First-principles data

Calculations on HfZrTi₂S₈ (P2/m) with rev-vdW-DF2 yield a theoretical band gap of 0.16 eV. Calculations on the (101̄1) surface of Ti₆Ni₇ (R3̄m) (slab thickness = 8.1 Å) with GGA-PBEsol yield a theoretical band gap of 0.00 eV. With r²SCAN, we obtain for the (101̄0) surface of Sc₂RhGa₃ (P6₃/mmc) (slab thickness = 9.1 Å) a theoretical band gap of 0.00 eV. With HSE, we obtain for the (10-10) surface of Hf6ZnSn2 (P-62m) (19.8 Å film) a theoretical band gap of 0.00 eV. Calculations on Ca₃NiMnO₆ (R3̄c) with HSE (remark: not the ground state) yield a theoretical band gap of 4.07 eV. Calculations on Nb4Co4SiGe3 (P-43m) with revTPSS yield a theoretical band gap of 1.09 eV. With r²SCAN, we obtain for a (001)-oriented film of Na₂TiO₃ (~8 Å thick) a theoretical band gap of 3.91 eV. Calculations on the (110) surface of Fe3CoNi (P4mm) (5.2 Å film) with HISS yield a theoretical band gap of 0.00 eV. With HISS, we obtain for Sc₄Zr₅ (I4/mmm) a theoretical band gap of 0.00 eV. With r²SCAN, we obtain for the (001) surface of SrAgBi (P4/nmm) (slab thickness = 22.5 Å) a theoretical band gap of 0.00 eV. Calculations on the (100) surface of NaCaClBr₂ (Cmcm) (slab thickness = 4.1 Å) with HSE yield a theoretical band gap of 5.14 eV. With HSE, we obtain for SrMg₂Sn₂ (P4/nmm) a theoretical band gap of 0.00 eV. Calculations on tin ditelluride (P3̄m1) with HSE yield a theoretical band gap of 0.00 eV. With HSE06+D3(BJ), we obtain for a 2D sheet of InGaSe₃ (P2₁/m) (3-layer stack) a theoretical band gap of 1.91 eV. Calculations on the (100) surface of Sr₂Pt₂Pd₂P₃ (I4̄m2) (slab thickness = 8.3 Å) with HSE yield a theoretical band gap of 0.00 eV. With evGW@r2SCAN, we obtain for Ru4Sb3AsS4 (P1) a theoretical band gap of 1.53 eV. Calculations on the (001) surface of RuInO4 (P2/c) (5.2 Å film) with HSE (remark: not the ground state) yield a theoretical band gap of 1.53 eV. With r²SCAN, we obtain for the (100) surface of Mg₂HfGa₅ (I4/mmm) (slab thickness = 10.0 Å) a theoretical band gap of 0.00 eV. With GGA-PBEsol, we obtain for the (101̄0) surface of MgIn₂P₂ (P6₃/mmc) (slab thickness = 13.6 Å) a theoretical band gap of 0.00 eV. Calculations on Nb₂MnFe₂Al (Cmcm) with MS1 yield a theoretical band gap of 0.00 eV. With r2SCAN+D3(BJ), we obtain for the (110) surface of SrCuGe (I4₁md) (slab thickness = 4.6 Å) a theoretical band gap of 0.00 eV. With r²SCAN, we obtain for Sc4TlIn3Se8 (R-3m) a theoretical band gap of 0.47 eV. As measured, PbVO3Cl (Pnma) has a band gap of 2.25 eV (powder, diffuse reflectance). With HISS+SOC, we obtain for PbVO3Cl (Pnma) a theoretical band gap of 3.70 eV. With HISS, we obtain for the (001) surface of SrMgGe (Pnma) (slab thickness = 8.5 Å) a theoretical band gap of 0.43 eV. With r2SCAN+rVV10, we obtain for the (010) surface of PtNi₃Si₄ (P2₁/m) (slab thickness = 3.4 Å) a theoretical band gap of 0.00 eV. With HSE, we obtain for the (110) surface of ScSeS (C2/m) (14.5 Å film) a theoretical band gap of 1.49 eV. Calculations on the (001) surface of Y₃Pt (Pnma) (slab thickness = 6.4 Å) with GGA-PBEsol yield a theoretical band gap of 0.00 eV. Calculations on Ca₄PbGeO₈ (Cmmm) with TASK yield a theoretical band gap of 3.12 eV. With HISS, we obtain for the (110) surface of MgScZr₂ (Pmm2) (slab thickness = 10.3 Å) a theoretical band gap of 0.00 eV. With HSE, we obtain for the (001) surface of NbCuTe₂ (P2₁/m) (slab thickness = 20.6 Å) a theoretical band gap of 0.00 eV. With r²SCAN, we obtain for HfTeSe₄ (C2/m) a theoretical band gap of 0.79 eV. Calculations on RuPdP (F-43m) with HSE yield a theoretical band gap of 0.00 eV.